Relaxed structures from a DFT study of Pb on La's site in La2O3 (Ia-3)

They can include metastable forms and reference structures, such as a clean host or a free molecule. Learned potentials proposed many of the starting structures, and made any amorphous part.

A periodic cell (La31O48Pb, charge -2, atomic moments summing to 0.4 μB), relaxed in r2SCAN with forces of up to 0.14 eV/Å left:
80
Lattice="0 0 -11.3787 0 11.3787 0 11.3787 0 0" pbc="T T T"
La 2.795 3.12 -11.355
La 5.675 5.681 -11.368
La 11.371 5.699 -11.374
La 8.543 8.238 -11.351
La 5.693 11.373 -11.371
La 2.849 8.837 -11.35
Pb 0.196 0.181 -11.198
O 4.137 1.47 -10.225
O 7.249 4.233 -10.218
O 1.583 7.111 -10.216
O 9.619 9.808 -9.986
O 1.141 4.144 -9.898
O 6.832 7.265 -9.903
O 4.566 9.803 -9.9
O 7.104 1.154 -9.784
O 9.993 1.745 -9.817
O 4.212 4.522 -9.774
O 9.894 6.8 -9.793
O 1.547 9.998 -9.632
La 5.68 2.836 -8.864
La 11.332 8.523 -8.835
La 3.117 0.012 -8.57
La 8.83 0.023 -8.523
La 2.503 5.688 -8.533
La 8.199 5.67 -8.534
La 0.009 2.802 -8.248
La 5.69 8.549 -8.195
O 9.914 4.53 -7.266
O 4.231 6.85 -7.269
O 1.466 1.145 -7.228
O 4.519 1.594 -7.154
O 7.133 10.225 -7.244
O 6.844 4.097 -7.138
O 1.15 7.254 -7.136
O 10.213 9.787 -7.087
O 9.8 1.473 -6.796
O 1.592 4.221 -6.844
O 7.277 7.146 -6.839
O 4.096 9.918 -6.839
La 5.673 0.001 -5.687
La 2.836 2.507 -5.686
La 8.54 3.177 -5.675
La 5.686 5.689 -5.679
La 11.373 5.687 -5.69
La 2.83 8.205 -5.696
La 8.532 8.867 -5.666
La 11.368 11.376 -5.673
O 1.574 9.901 -4.562
O 7.263 1.466 -4.533
O 4.092 4.236 -4.521
O 9.787 7.154 -4.526
O 1.152 1.588 -4.263
O 10.216 4.128 -4.232
O 4.528 7.282 -4.226
O 6.837 9.793 -4.221
O 4.229 1.156 -4.115
O 7.14 4.533 -4.088
O 1.46 6.841 -4.101
O 9.907 10.214 -4.079
La 5.667 2.837 -3.167
La 0.015 8.554 -3.131
La 8.232 0.024 -2.815
La 3.168 5.695 -2.823
La 8.86 5.707 -2.834
La 2.531 11.34 -2.846
La 0.018 2.855 -2.537
La 5.699 8.538 -2.501
O 9.813 1.383 -1.743
O 1.468 4.571 -1.562
O 7.14 6.839 -1.58
O 4.275 10.218 -1.586
O 6.793 1.576 -1.472
O 4.522 4.102 -1.452
O 10.209 7.29 -1.459
O 1.361 9.656 -1.54
O 1.726 1.548 -1.367
O 9.779 4.283 -1.153
O 4.116 7.139 -1.15
O 7.283 9.912 -1.157
La 8.518 2.532 -0.034

A periodic cell (La31O48Pb, charge +1), relaxed in HSE06:
80
Lattice="0 0 -11.3787 0 11.3787 0 11.3787 0 0" pbc="T T T"
La 8.547 2.469 -11.361
La 2.841 3.173 -11.337
O 9.901 9.995 -10.406
O 4.146 1.473 -10.213
O 7.3 4.214 -10.225
O 1.582 7.203 -10.224
O 10.4 1.478 -9.998
O 1.166 4.146 -9.908
O 6.856 7.286 -9.934
O 4.469 9.8 -9.929
O 1.382 10.401 -9.903
O 7.202 1.157 -9.798
O 4.227 4.528 -9.791
O 9.925 6.907 -9.804
La 5.709 2.855 -8.866
La 0.019 8.548 -8.912
La 8.908 11.355 -8.553
La 3.173 0.043 -8.54
La 2.515 5.709 -8.527
La 8.205 5.706 -8.54
La 0.043 2.84 -8.207
La 5.676 8.539 -8.21
O 9.928 4.518 -7.292
O 4.22 6.866 -7.265
O 7.163 10.225 -7.3
O 1.472 1.167 -7.234
O 4.527 1.59 -7.153
O 6.866 4.115 -7.161
O 1.155 7.3 -7.168
O 10.223 9.797 -7.205
O 9.798 1.452 -6.912
O 1.589 4.228 -6.853
O 7.259 7.158 -6.865
O 4.089 9.929 -6.863
La 11.376 0.002 -5.691
La 2.853 2.516 -5.671
La 8.539 3.171 -5.704
La 5.687 5.687 -5.695
La 11.376 5.69 -5.694
La 2.84 8.208 -5.675
La 8.525 8.862 -5.715
La 5.686 11.376 -5.69
O 7.284 1.448 -4.524
O 4.115 4.221 -4.515
O 9.785 7.149 -4.528
O 1.575 9.927 -4.475
O 1.156 1.582 -4.178
O 10.225 4.08 -4.216
O 4.514 7.26 -4.225
O 6.852 9.787 -4.231
O 4.213 1.156 -4.081
O 7.156 4.515 -4.121
O 1.447 6.858 -4.096
O 9.904 10.209 -4.148
La 5.704 2.841 -3.173
La 11.337 8.536 -3.176
La 8.861 5.664 -2.855
La 2.469 0.019 -2.832
La 3.169 5.677 -2.841
La 8.204 11.338 -2.845
La 11.355 2.828 -2.473
La 5.663 8.526 -2.52
O 1.451 4.469 -1.581
O 7.148 6.852 -1.594
O 4.175 10.224 -1.582
O 9.994 0.975 -1.478
O 6.905 1.576 -1.455
O 4.516 4.091 -1.452
O 10.208 7.233 -1.477
O 0.975 9.902 -1.386
O 9.798 4.175 -1.156
O 4.08 7.165 -1.156
O 7.231 9.904 -1.172
O 1.476 1.383 -0.98
Pb 0 0.001 0
La 5.69 -0.001 0
La 0 5.691 -0.003
La 5.69 5.686 -0.004
La 8.535 8.205 -0.044
La 2.827 8.908 -0.025

A periodic cell (La31O48Pb, charge -1), relaxed in HSE06:
80
Lattice="0 0 -11.3787 0 11.3787 0 11.3787 0 0" pbc="T T T"
La 0.01 5.684 -11.377
La 8.545 8.195 -11.374
La 2.844 8.866 -11.368
Pb 0.015 11.356 -11.374
O 4.115 1.464 -10.215
O 7.277 4.222 -10.225
O 1.592 7.134 -10.219
O 9.72 9.85 -10.142
O 1.173 4.103 -9.909
O 6.855 7.26 -9.912
O 4.563 9.793 -9.909
O 7.145 1.149 -9.799
O 10.136 1.681 -9.844
O 4.244 4.533 -9.786
O 9.916 6.818 -9.798
O 1.53 10.137 -9.71
La 5.702 2.836 -8.875
La 11.377 8.541 -8.872
La 8.885 0.012 -8.548
La 2.515 5.684 -8.536
La 8.21 5.676 -8.539
La 3.188 11.37 -8.537
La 0.003 2.839 -8.2
La 5.708 8.536 -8.2
O 1.478 1.159 -7.274
O 9.921 4.53 -7.261
O 4.24 6.846 -7.275
O 7.162 10.22 -7.269
O 1.166 7.264 -7.151
O 4.545 1.587 -7.149
O 6.859 4.099 -7.149
O 10.231 9.793 -7.139
O 7.285 7.146 -6.851
O 9.808 1.466 -6.818
O 1.6 4.23 -6.841
O 4.122 9.908 -6.846
La 2.85 2.501 -5.691
La 8.548 3.175 -5.678
La 0.01 5.686 -5.686
La 5.699 5.686 -5.69
La 2.849 8.194 -5.697
La 8.547 8.871 -5.692
La 0.008 11.374 -5.688
La 5.697 11.376 -5.691
O 1.588 9.902 -4.557
O 7.271 1.462 -4.534
O 4.115 4.224 -4.531
O 9.797 7.144 -4.534
O 1.163 1.579 -4.246
O 10.232 4.11 -4.224
O 4.541 7.271 -4.229
O 6.85 9.783 -4.235
O 4.235 1.154 -4.113
O 7.16 4.526 -4.103
O 1.477 6.842 -4.112
O 9.919 10.209 -4.107
La 5.69 2.836 -3.179
La 0.015 8.534 -3.179
La 8.209 0.003 -2.845
La 3.19 5.692 -2.84
La 8.883 5.684 -2.839
La 2.515 11.367 -2.836
La 0.021 2.828 -2.504
La 5.699 8.535 -2.506
O 9.855 1.248 -1.688
O 1.481 4.559 -1.576
O 7.156 6.84 -1.591
O 4.248 10.217 -1.583
O 6.826 1.572 -1.472
O 4.544 4.111 -1.466
O 10.224 7.27 -1.468
O 1.245 9.705 -1.521
O 1.7 1.534 -1.258
O 9.807 4.241 -1.153
O 4.121 7.149 -1.158
O 7.283 9.906 -1.164
La 8.559 2.499 -0.013
La 2.852 3.175 -0.006
La 5.7 5.685 0
La 5.698 11.375 -0.002

A periodic cell (La31O48Pb, charge -2, net moment 1 μB), relaxed in HSE06:
80
Lattice="0 0 -11.3787 0 11.3787 0 11.3787 0 0" pbc="T T T"
La 2.81 3.135 -11.371
La 8.547 8.218 -11.363
La 2.848 8.826 -11.374
Pb 0.256 0.247 -11.133
O 4.145 1.465 -10.243
O 7.254 4.225 -10.235
O 1.583 7.105 -10.233
O 9.603 9.781 -9.99
O 1.147 4.136 -9.915
O 6.835 7.253 -9.921
O 4.572 9.799 -9.916
O 7.115 1.147 -9.806
O 10.024 1.722 -9.837
O 4.223 4.521 -9.798
O 9.9 6.787 -9.812
O 1.552 10.014 -9.659
La 5.687 2.827 -8.89
La 11.335 8.525 -8.864
La 3.144 0.009 -8.579
La 2.499 5.678 -8.553
La 8.197 5.665 -8.551
La 8.836 0.007 -8.541
La 0.018 2.801 -8.245
La 5.694 8.537 -8.209
O 9.913 4.525 -7.281
O 4.234 6.84 -7.286
O 7.138 10.212 -7.259
O 1.475 1.139 -7.244
O 4.53 1.583 -7.166
O 6.848 4.094 -7.156
O 1.154 7.245 -7.156
O 10.222 9.781 -7.101
O 1.591 4.214 -6.86
O 7.278 7.139 -6.855
O 4.11 9.905 -6.855
O 9.807 1.465 -6.816
La 2.836 2.491 -5.702
La 8.546 3.173 -5.695
La 5.692 5.682 -5.698
La 11.376 5.679 -5.709
La 2.838 8.19 -5.715
La 8.542 8.863 -5.682
La 5.681 11.368 -5.701
La 11.375 11.37 -5.692
O 7.262 1.46 -4.554
O 1.577 9.892 -4.593
O 4.104 4.225 -4.54
O 9.791 7.139 -4.546
O 1.157 1.574 -4.275
O 10.221 4.122 -4.251
O 4.535 7.269 -4.242
O 6.844 9.782 -4.242
O 4.233 1.145 -4.135
O 7.147 4.526 -4.11
O 1.469 6.826 -4.128
O 9.913 10.205 -4.094
La 5.674 2.829 -3.192
La 0.026 8.538 -3.163
La 2.525 11.327 -2.855
La 8.227 0.017 -2.842
La 3.182 5.685 -2.843
La 8.873 5.698 -2.848
La 0.016 2.84 -2.554
La 5.707 8.533 -2.518
O 9.79 1.391 -1.787
O 1.474 4.564 -1.581
O 7.148 6.835 -1.598
O 1.399 9.594 -1.6
O 4.288 10.213 -1.599
O 6.796 1.568 -1.489
O 4.534 4.1 -1.476
O 10.214 7.287 -1.476
O 1.73 1.543 -1.365
O 9.79 4.279 -1.167
O 4.131 7.13 -1.169
O 7.296 9.904 -1.176
La 8.534 2.516 -0.053
La 0 5.689 -0.015
La 5.688 5.672 -0.013
La 5.699 11.366 -0.011

A periodic cell (La31O48Pb, charge -3), relaxed in HSE06:
80
Lattice="0 0 -11.3787 0 11.3787 0 11.3787 0 0" pbc="T T T"
La 8.534 8.21 -11.364
La 2.857 8.813 -11.36
La 2.786 3.113 -11.332
Pb 0.443 0.433 -10.948
O 4.196 1.482 -10.249
O 7.26 4.209 -10.248
O 1.586 7.113 -10.233
O 1.142 4.188 -9.898
O 6.816 7.228 -9.925
O 9.428 9.677 -9.857
O 4.588 9.804 -9.909
O 7.122 1.147 -9.803
O 9.98 1.78 -9.819
O 4.223 4.518 -9.785
O 9.901 6.756 -9.819
O 1.57 9.974 -9.607
La 5.699 2.825 -8.893
La 11.307 8.53 -8.871
La 3.122 0.048 -8.603
La 2.498 5.691 -8.554
La 8.202 5.652 -8.557
La 8.822 0.022 -8.532
La 0.056 2.777 -8.269
La 5.703 8.547 -8.212
O 9.904 4.531 -7.276
O 4.24 6.844 -7.289
O 1.491 1.132 -7.192
O 4.528 1.596 -7.167
O 6.853 4.091 -7.152
O 1.142 7.252 -7.172
O 7.134 10.228 -7.246
O 10.237 9.782 -7.082
O 1.605 4.214 -6.861
O 7.279 7.137 -6.859
O 9.814 1.472 -6.801
O 4.111 9.894 -6.85
La 2.836 2.488 -5.69
La 8.554 3.17 -5.687
La 5.691 5.681 -5.698
La 11.37 5.678 -5.73
La 2.832 8.191 -5.728
La 8.54 8.862 -5.689
La 5.659 11.362 -5.703
La 11.37 11.374 -5.679
O 7.24 1.455 -4.574
O 9.776 7.131 -4.559
O 1.571 9.89 -4.624
O 4.1 4.23 -4.535
O 1.157 1.577 -4.266
O 10.236 4.135 -4.256
O 6.83 9.767 -4.251
O 1.465 6.807 -4.151
O 4.532 7.27 -4.243
O 4.218 1.133 -4.128
O 7.147 4.523 -4.111
O 9.898 10.197 -4.097
La 5.663 2.823 -3.19
La 0.025 8.525 -3.171
La 8.218 0.016 -2.855
La 2.518 11.296 -2.853
La 3.179 5.695 -2.834
La 8.873 5.693 -2.848
La 0.028 2.849 -2.567
La 5.702 8.532 -2.518
O 9.685 1.522 -1.959
O 1.53 9.421 -1.704
O 1.481 4.576 -1.576
O 7.139 6.822 -1.612
O 4.307 10.228 -1.598
O 6.765 1.561 -1.49
O 4.539 4.101 -1.487
O 10.206 7.284 -1.491
O 1.781 1.556 -1.405
O 9.79 4.298 -1.152
O 4.143 7.125 -1.153
O 7.293 9.889 -1.182
La 8.537 2.51 -0.083
La 0.005 5.701 -0.02
La 5.685 5.65 -0.02
La 5.711 11.362 -0.006

A periodic cell (La31O48Pb, net moment 1 μB), relaxed in HSE06:
80
Lattice="0 0 -11.3787 0 11.3787 0 11.3787 0 0" pbc="T T T"
La 2.849 3.172 -11.362
Pb 0.012 11.374 -11.376
O 9.808 9.918 -10.26
O 4.133 1.468 -10.211
O 7.29 4.218 -10.226
O 1.589 7.166 -10.219
O 10.265 1.578 -9.923
O 1.173 4.121 -9.91
O 6.862 7.271 -9.925
O 4.524 9.798 -9.917
O 7.179 1.157 -9.802
O 4.239 4.527 -9.79
O 9.928 6.858 -9.803
O 1.463 10.259 -9.797
La 5.71 2.845 -8.868
La 0.011 8.542 -8.889
La 8.898 11.371 -8.551
La 3.188 0.016 -8.536
La 2.518 5.695 -8.531
La 8.213 5.688 -8.54
La 0.027 2.837 -8.205
La 5.694 8.532 -8.206
O 1.481 1.165 -7.255
O 9.932 4.522 -7.278
O 4.232 6.849 -7.27
O 7.164 10.218 -7.285
O 6.866 4.107 -7.154
O 1.166 7.279 -7.158
O 10.228 9.797 -7.171
O 4.544 1.587 -7.148
O 9.808 1.457 -6.864
O 7.278 7.148 -6.859
O 4.115 9.918 -6.851
O 1.596 4.225 -6.846
La 2.858 2.507 -5.679
La 8.548 3.173 -5.694
La 0.008 5.686 -5.69
La 5.699 5.686 -5.689
La 2.849 8.2 -5.688
La 8.538 8.863 -5.703
La 0.009 11.377 -5.691
La 5.699 11.377 -5.689
O 7.287 1.454 -4.526
O 4.118 4.222 -4.521
O 9.797 7.145 -4.533
O 1.585 9.913 -4.522
O 1.168 1.576 -4.211
O 10.233 4.094 -4.222
O 4.531 7.266 -4.226
O 6.856 9.783 -4.232
O 4.232 1.152 -4.098
O 7.164 4.518 -4.11
O 1.465 6.851 -4.102
O 9.914 10.21 -4.128
La 5.702 2.837 -3.178
La 11.367 8.535 -3.179
La 3.185 5.685 -2.84
La 8.877 5.676 -2.849
La 2.498 11.377 -2.834
La 8.211 11.356 -2.841
La 0.007 2.828 -2.489
La 5.687 8.528 -2.511
O 9.931 1.119 -1.584
O 1.472 4.515 -1.58
O 7.156 6.843 -1.591
O 4.219 10.217 -1.58
O 6.868 1.573 -1.462
O 4.533 4.098 -1.459
O 10.22 7.252 -1.472
O 1.133 9.79 -1.459
O 9.809 4.207 -1.16
O 4.103 7.154 -1.156
O 7.261 9.905 -1.167
O 1.594 1.454 -1.127
La 8.558 2.486 0.001
La 0.011 5.685 -0.004
La 5.696 5.685 -0.003
La 8.545 8.2 -0.02
La 2.841 8.886 -0.004
La 5.697 11.375 -0.001

A periodic cell (La31O48Pb, charge +1), relaxed in DD-RSH-CAM with forces of up to 0.13 eV/Å left:
80
Lattice="0 0 -11.3787 0 11.3787 0 11.3787 0 0" pbc="T T T"
Pb 0.003 0.003 -11.374
La 8.548 2.459 -11.362
La 2.841 3.173 -11.335
O 9.923 10.008 -10.417
O 4.149 1.471 -10.208
O 7.294 4.213 -10.224
O 1.575 7.206 -10.225
O 10.409 1.458 -10.01
O 1.169 4.148 -9.91
O 6.859 7.284 -9.936
O 4.464 9.807 -9.929
O 1.372 10.411 -9.925
O 7.207 1.156 -9.804
O 4.224 4.521 -9.793
O 9.923 6.917 -9.809
La 5.712 2.855 -8.872
La 0.019 8.552 -8.924
La 8.921 11.36 -8.554
La 3.175 0.041 -8.539
La 2.507 5.71 -8.527
La 8.199 5.705 -8.542
La 0.045 2.84 -8.206
La 5.674 8.539 -8.206
O 9.928 4.516 -7.287
O 4.218 6.867 -7.261
O 7.168 10.22 -7.298
O 1.474 1.171 -7.231
O 4.522 1.586 -7.155
O 6.868 4.118 -7.16
O 1.156 7.295 -7.17
O 10.22 9.8 -7.21
O 9.806 1.453 -6.918
O 1.585 4.225 -6.858
O 7.257 7.159 -6.869
O 4.095 9.928 -6.864
La 5.687 0 -5.695
La 11.377 0 -5.694
La 2.854 2.512 -5.668
La 8.539 3.174 -5.704
La 0.001 5.685 -5.694
La 5.689 5.688 -5.695
La 2.837 8.205 -5.678
La 8.524 8.867 -5.713
O 7.28 1.447 -4.52
O 4.121 4.222 -4.514
O 9.795 7.149 -4.526
O 1.568 9.926 -4.467
O 1.155 1.575 -4.175
O 10.22 4.083 -4.213
O 4.511 7.257 -4.225
O 6.853 9.795 -4.231
O 9.905 10.209 -4.153
O 4.21 1.156 -4.087
O 7.157 4.51 -4.122
O 1.446 6.863 -4.099
La 5.699 2.839 -3.178
La 11.333 8.54 -3.178
La 8.867 5.665 -2.856
La 2.457 0.018 -2.831
La 3.173 5.676 -2.843
La 8.203 11.334 -2.844
La 11.361 2.828 -2.462
La 5.666 8.524 -2.516
O 1.452 4.465 -1.571
O 7.148 6.853 -1.585
O 4.17 10.221 -1.578
O 10.008 0.965 -1.454
O 6.914 1.57 -1.457
O 4.513 4.096 -1.452
O 10.208 7.229 -1.475
O 0.964 9.926 -1.372
O 9.803 4.17 -1.158
O 4.082 7.169 -1.162
O 7.227 9.905 -1.174
O 1.454 1.371 -0.97
La 5.689 0.001 -0.002
La 5.682 5.686 0
La 11.376 5.69 0.001
La 8.537 8.203 -0.048
La 2.825 8.92 -0.018

A periodic cell (La31O48Pb, charge -1), relaxed in DD-RSH-CAM with forces of up to 0.10 eV/Å left:
80
Lattice="0 0 -11.3787 0 11.3787 0 11.3787 0 0" pbc="T T T"
La 5.699 5.685 -11.377
La 8.55 8.2 -11.368
La 2.845 8.869 -11.367
Pb 0.021 11.352 -11.369
O 4.115 1.463 -10.211
O 7.27 4.223 -10.218
O 1.587 7.133 -10.216
O 9.725 9.853 -10.126
O 1.177 4.104 -9.911
O 6.859 7.26 -9.913
O 4.564 9.797 -9.91
O 7.141 1.154 -9.803
O 10.119 1.675 -9.845
O 4.239 4.527 -9.793
O 9.919 6.82 -9.801
O 1.53 10.121 -9.711
La 5.696 2.837 -8.878
La 11.375 8.54 -8.87
La 8.88 0.01 -8.546
La 2.513 5.686 -8.538
La 8.204 5.678 -8.54
La 3.185 11.365 -8.542
La 11.374 2.836 -8.202
La 5.705 8.533 -8.196
O 1.476 1.164 -7.275
O 9.921 4.528 -7.263
O 4.238 6.848 -7.269
O 7.16 10.213 -7.263
O 4.539 1.578 -7.15
O 6.862 4.101 -7.151
O 1.171 7.259 -7.15
O 10.226 9.798 -7.135
O 7.281 7.146 -6.853
O 4.126 9.91 -6.851
O 9.81 1.464 -6.821
O 1.595 4.228 -6.849
La 2.85 2.498 -5.692
La 8.55 3.182 -5.68
La 0.008 5.684 -5.69
La 5.701 5.684 -5.689
La 2.849 8.195 -5.697
La 8.546 8.872 -5.688
La 0.01 11.377 -5.692
La 5.701 11.374 -5.69
O 1.581 9.905 -4.555
O 7.271 1.463 -4.532
O 4.115 4.226 -4.526
O 9.806 7.146 -4.531
O 1.171 1.569 -4.249
O 10.23 4.115 -4.226
O 4.535 7.266 -4.23
O 6.857 9.79 -4.231
O 4.235 1.154 -4.121
O 7.16 4.521 -4.105
O 1.475 6.846 -4.119
O 9.922 10.209 -4.11
La 5.688 2.833 -3.185
La 0.018 8.535 -3.175
La 8.211 0.01 -2.839
La 3.191 5.696 -2.837
La 8.888 5.688 -2.842
La 2.519 11.362 -2.831
La 0.026 2.827 -2.507
La 5.701 8.531 -2.504
O 9.857 1.263 -1.68
O 1.479 4.559 -1.572
O 7.16 6.844 -1.581
O 4.256 10.21 -1.578
O 6.826 1.569 -1.47
O 4.541 4.117 -1.468
O 10.22 7.268 -1.465
O 1.259 9.706 -1.519
O 1.694 1.528 -1.268
O 9.814 4.243 -1.159
O 4.127 7.149 -1.159
O 7.28 9.908 -1.167
La 8.555 2.504 -0.015
La 2.85 3.173 -0.015
La 0.01 5.686 0
La 5.697 11.376 -0.002

A periodic cell (La31O48Pb, charge -2, net moment 1 μB), relaxed in DD-RSH-CAM:
80
Lattice="0 0 -11.3787 0 11.3787 0 11.3787 0 0" pbc="T T T"
La 2.809 3.137 -11.373
La 8.549 8.216 -11.362
La 2.85 8.829 -11.374
Pb 0.255 0.246 -11.135
O 4.146 1.466 -10.239
O 7.252 4.225 -10.233
O 1.582 7.105 -10.229
O 9.602 9.778 -9.979
O 1.151 4.138 -9.914
O 6.838 7.25 -9.922
O 4.571 9.802 -9.915
O 7.115 1.152 -9.807
O 10.019 1.717 -9.839
O 4.22 4.518 -9.8
O 9.902 6.788 -9.815
O 1.55 10.01 -9.663
La 5.687 2.829 -8.895
La 11.336 8.524 -8.867
La 3.146 0.007 -8.581
La 2.495 5.678 -8.551
La 8.193 5.666 -8.552
La 8.838 0.007 -8.539
La 0.017 2.799 -8.244
La 5.696 8.538 -8.204
O 9.914 4.521 -7.28
O 4.234 6.844 -7.284
O 7.138 10.21 -7.255
O 1.475 1.141 -7.242
O 4.526 1.58 -7.17
O 6.853 4.096 -7.157
O 1.156 7.242 -7.156
O 10.219 9.784 -7.1
O 1.589 4.211 -6.863
O 7.276 7.139 -6.858
O 4.11 9.904 -6.858
O 9.81 1.467 -6.818
La 2.838 2.486 -5.702
La 8.546 3.177 -5.694
La 5.692 5.681 -5.698
La 11.376 5.678 -5.709
La 2.837 8.184 -5.715
La 8.54 8.868 -5.681
La 5.68 11.368 -5.702
La 11.375 11.37 -5.691
O 7.26 1.459 -4.552
O 1.575 9.893 -4.592
O 4.104 4.225 -4.536
O 9.794 7.141 -4.545
O 1.161 1.572 -4.275
O 10.219 4.124 -4.251
O 4.532 7.267 -4.242
O 6.845 9.786 -4.24
O 4.233 1.147 -4.138
O 7.147 4.523 -4.112
O 1.468 6.829 -4.13
O 9.913 10.203 -4.097
La 5.674 2.827 -3.198
La 0.027 8.539 -3.165
La 2.522 11.327 -2.856
La 8.224 0.018 -2.84
La 3.185 5.688 -2.842
La 8.878 5.699 -2.85
La 0.016 2.842 -2.551
La 5.708 8.531 -2.513
O 9.787 1.402 -1.788
O 1.475 4.562 -1.579
O 7.149 6.836 -1.594
O 1.41 9.593 -1.602
O 4.29 10.21 -1.596
O 6.797 1.566 -1.488
O 4.531 4.101 -1.477
O 10.211 7.283 -1.477
O 1.726 1.541 -1.37
O 9.792 4.28 -1.17
O 4.134 7.129 -1.17
O 7.292 9.904 -1.177
La 8.533 2.513 -0.053
La 0.001 5.69 -0.015
La 5.687 5.67 -0.012
La 5.699 11.368 -0.01

A periodic cell (La31O48Pb, charge -3), relaxed in DD-RSH-CAM with forces of up to 0.14 eV/Å left:
80
Lattice="0 0 -11.3787 0 11.3787 0 11.3787 0 0" pbc="T T T"
La 8.525 8.201 -11.358
La 2.857 8.809 -11.368
La 2.793 3.123 -11.341
Pb 0.439 0.43 -10.951
O 4.193 1.48 -10.243
O 7.252 4.209 -10.244
O 1.582 7.114 -10.234
O 1.147 4.184 -9.901
O 6.815 7.227 -9.921
O 4.585 9.808 -9.909
O 7.122 1.146 -9.807
O 9.988 1.768 -9.817
O 4.225 4.515 -9.789
O 9.903 6.76 -9.821
O 9.418 9.656 -9.837
O 1.571 9.98 -9.616
La 5.697 2.821 -8.898
La 11.313 8.535 -8.869
La 3.132 0.04 -8.597
La 2.491 5.689 -8.56
La 8.194 5.657 -8.56
La 8.818 0.012 -8.534
La 0.048 2.785 -8.256
La 5.697 8.546 -8.206
O 9.893 4.542 -7.27
O 4.236 6.845 -7.282
O 1.489 1.137 -7.196
O 4.525 1.591 -7.164
O 6.854 4.098 -7.152
O 1.145 7.244 -7.17
O 7.132 10.222 -7.243
O 10.238 9.784 -7.078
O 1.601 4.217 -6.865
O 7.276 7.141 -6.859
O 9.817 1.471 -6.805
O 4.12 9.885 -6.839
La 2.83 2.483 -5.692
La 8.557 3.174 -5.692
La 5.693 5.685 -5.697
La 11.369 5.675 -5.725
La 2.829 8.186 -5.723
La 8.543 8.873 -5.684
La 5.665 11.359 -5.704
La 11.371 11.373 -5.682
O 7.234 1.46 -4.575
O 9.778 7.13 -4.559
O 1.568 9.894 -4.62
O 4.109 4.228 -4.535
O 1.157 1.573 -4.266
O 10.23 4.138 -4.258
O 6.831 9.768 -4.251
O 1.468 6.806 -4.154
O 4.53 7.266 -4.239
O 4.219 1.137 -4.137
O 7.149 4.521 -4.115
O 9.903 10.195 -4.09
La 5.666 2.82 -3.193
La 0.032 8.517 -3.178
La 8.21 0.023 -2.864
La 3.182 5.687 -2.834
La 8.881 5.697 -2.846
La 2.522 11.303 -2.845
La 0.021 2.847 -2.573
La 5.706 8.535 -2.507
O 9.665 1.543 -1.971
O 1.552 9.41 -1.723
O 1.48 4.574 -1.572
O 7.138 6.821 -1.612
O 4.312 10.227 -1.597
O 6.769 1.559 -1.486
O 4.55 4.112 -1.496
O 10.204 7.29 -1.486
O 1.772 1.56 -1.399
O 9.793 4.303 -1.153
O 4.146 7.121 -1.16
O 7.3 9.894 -1.185
La 8.544 2.512 -0.076
La 0.003 5.698 -0.018
La 5.685 5.656 -0.02
La 5.707 11.362 -0.007

A periodic cell (La31O48Pb, net moment 1 μB), relaxed in DD-RSH-CAM:
80
Lattice="0 0 -11.3787 0 11.3787 0 11.3787 0 0" pbc="T T T"
La 8.561 2.479 -11.377
La 2.845 3.174 -11.362
Pb 0.013 11.375 -11.376
O 9.822 9.925 -10.266
O 4.135 1.469 -10.209
O 7.287 4.217 -10.224
O 1.585 7.168 -10.217
O 10.27 1.565 -9.931
O 1.173 4.124 -9.909
O 6.864 7.267 -9.926
O 4.52 9.801 -9.916
O 7.18 1.16 -9.805
O 4.237 4.524 -9.794
O 9.928 6.861 -9.808
O 1.455 10.264 -9.809
La 5.71 2.846 -8.873
La 0.01 8.544 -8.895
La 8.905 11.371 -8.555
La 3.19 0.016 -8.539
La 2.512 5.694 -8.531
La 8.209 5.687 -8.541
La 0.026 2.833 -8.204
La 5.696 8.533 -8.201
O 1.481 1.166 -7.251
O 9.933 4.518 -7.276
O 4.233 6.851 -7.268
O 7.166 10.217 -7.28
O 6.868 4.11 -7.155
O 1.168 7.276 -7.159
O 10.225 9.801 -7.172
O 4.541 1.582 -7.149
O 9.811 1.456 -6.867
O 7.276 7.148 -6.861
O 4.118 9.919 -6.854
O 1.592 4.223 -6.85
La 5.699 -0.001 -5.688
La 2.859 2.502 -5.679
La 8.548 3.178 -5.694
La 0.008 5.686 -5.69
La 5.699 5.686 -5.688
La 2.848 8.195 -5.689
La 8.539 8.867 -5.702
La 0.01 11.377 -5.69
O 7.287 1.453 -4.522
O 4.121 4.222 -4.518
O 9.802 7.146 -4.531
O 1.582 9.913 -4.519
O 1.17 1.573 -4.209
O 10.231 4.096 -4.22
O 4.529 7.264 -4.225
O 6.86 9.788 -4.23
O 4.231 1.155 -4.099
O 7.165 4.516 -4.113
O 1.465 6.854 -4.104
O 9.914 10.21 -4.132
La 5.704 2.838 -3.183
La 11.367 8.539 -3.182
La 8.882 5.677 -2.85
La 3.191 5.686 -2.839
La 2.49 11.375 -2.833
La 8.208 11.355 -2.837
La 0.007 2.826 -2.48
La 5.687 8.528 -2.506
O 9.938 1.114 -1.572
O 1.473 4.512 -1.578
O 7.157 6.846 -1.587
O 4.217 10.215 -1.576
O 6.872 1.57 -1.461
O 4.529 4.1 -1.459
O 10.219 7.249 -1.473
O 1.128 9.801 -1.452
O 9.811 4.206 -1.163
O 4.105 7.157 -1.157
O 7.257 9.904 -1.167
O 1.583 1.446 -1.124
La 0.011 5.683 -0.005
La 5.695 5.684 -0.004
La 8.548 8.198 -0.02
La 2.839 8.895 -0.003
La 5.697 11.375 0.001
